Computed values

Task: estimate the r2SCAN+rVV10 result for Ta5S8 (space group C2/m).
Answer: calculated electronic band gap Eg with SOC included 0.00 eV

Q: What does DFT (r2SCAN) give for CoIr5 (space group P-62m)?
A: The calculated electronic band gap Eg with SOC included is 0.00 eV.

Q: What does DFT (r2SCAN) give for TiSnSb (space group Fddd)?
A: The calculated electronic band gap Eg with SOC included is 0.00 eV.

Q: What does hybrid DFT (HSE06) give for CaBi3S6 (space group P2_1/m)?
A: The calculated electronic band gap Eg with SOC included is 0.00 eV.

Task: estimate the DFT (r2SCAN) result for Y3Pt4Ge4 (space group Immm).
Answer: calculated electronic band gap Eg with SOC included 0.00 eV

Task: estimate the DFT (r2SCAN) result for BaPd3Pt2 (space group P6/mmm).
Answer: calculated electronic band gap Eg with SOC included 0.00 eV

Q: What does DFT (r2SCAN) give for PtIn5 (space group I4/mcm)?
A: The calculated electronic band gap Eg with SOC included is 0.00 eV.

Task: estimate the DFT (r2SCAN) result for VRh6Ir2 (space group C2/m).
Answer: calculated electronic band gap Eg with SOC included 0.00 eV

Task: estimate the r2SCAN+rVV10 result for SrAuBi (space group P-6m2).
Answer: calculated electronic band gap Eg with SOC included 0.00 eV

Task: estimate the hybrid DFT (HSE06) result for La6Sb3As2P (space group C2/m).
Answer: calculated electronic band gap Eg with SOC included 0.00 eV

Q: What does DFT (r2SCAN) give for HfTi2Si2 (space group P4/mbm)?
A: The calculated electronic band gap Eg with SOC included is 0.00 eV.

Task: estimate the DFT (r2SCAN) result for Ca2PtSn2 (space group C2/m).
Answer: calculated electronic band gap Eg with SOC included 0.00 eV

Task: estimate the DFT (r2SCAN) result for Sc2Ir4GaAl (space group P4/mmm).
Answer: calculated electronic band gap Eg with SOC included 0.00 eV

Task: estimate the DFT (r2SCAN) result for Gd2Au2Sn (space group P4/mbm).
Answer: calculated electronic band gap Eg with SOC included 0.00 eV

Q: What does r2SCAN+rVV10 give for Pd2AuTe4 (space group C2/m)?
A: The calculated electronic band gap Eg with SOC included is 0.00 eV.

Q: What does DFT (r2SCAN) give for Ca2RhIrGe4 (space group Amm2)?
A: The calculated electronic band gap Eg with SOC included is 0.00 eV.

Task: estimate the hybrid DFT (HSE06) result for Sc4GaTe3 (space group P2/c).
Answer: calculated electronic band gap Eg with SOC included 0.00 eV

Task: estimate the r2SCAN+rVV10 result for Cs2Pb2PaS6 (space group C2/m).
Answer: calculated electronic band gap Eg with SOC included 0.00 eV

Task: estimate the r2SCAN+U+rVV10 result for CsHgCo2Br8 (space group R-3).
Answer: calculated electronic band gap Eg with SOC included 0.00 eV

Task: estimate the hybrid DFT (HSE06) result for TaO2 (space group I41/amd).
Answer: calculated electronic band gap Eg with SOC included 0.00 eV
Experiment gives TaO2 (P42/mnm) a band gap of 0.3 eV (film, spectroscopic ellipsometry).

Task: estimate the r2SCAN+rVV10 result for La5PtSb2 (space group Pbam).
Answer: calculated electronic band gap Eg with SOC included 0.00 eV

Q: What does DFT (r2SCAN) give for SrPt3P (space group Cmcm)?
A: The calculated electronic band gap Eg with SOC included is 0.00 eV.
Measurements on SrPt3P (P4/nmm) find a band gap of 0 eV (a metal, no gap).

Task: estimate the DFT (r2SCAN) result for SrSn2 (space group R-3m).
Answer: calculated electronic band gap Eg with SOC included 0.00 eV

Q: What does r2SCAN+rVV10 give for Ba2SrIn2Sb4 (space group C2/m)?
A: The calculated electronic band gap Eg with SOC included is 0.00 eV.

Task: estimate the DFT (r2SCAN) result for Ba2PtAuZn6 (space group Fm-3m).
Answer: calculated electronic band gap Eg with SOC included 0.00 eV

Task: estimate the DFT (r2SCAN) result for Y3Au2Al9 (space group Immm).
Answer: calculated electronic band gap Eg with SOC included 0.00 eV

Task: estimate the DFT (r2SCAN) result for LaNiPdSn2 (space group P4/nmm).
Answer: calculated electronic band gap Eg with SOC included 0.00 eV

Task: estimate the DFT (r2SCAN) result for Ce2TaIr4Si3 (space group P-4m2).
Answer: calculated electronic band gap Eg with SOC included 0.00 eV

Q: What does hybrid DFT (HSE06) give for Cu2CoTe3 (space group C2/m)?
A: The calculated electronic band gap Eg with SOC included is 0.00 eV.

Task: estimate the hybrid DFT (HSE06) result for CaPt3O4 (space group Pm-3n).
Answer: calculated electronic band gap Eg with SOC included 0.00 eV

Q: What does DFT (r2SCAN) give for CaPd14Bi (space group P4/mmm)?
A: The calculated electronic band gap Eg with SOC included is 0.00 eV.

Q: What does DFT (r2SCAN) give for MnPt5Ag2 (space group I4/mmm)?
A: The calculated electronic band gap Eg with SOC included is 0.00 eV.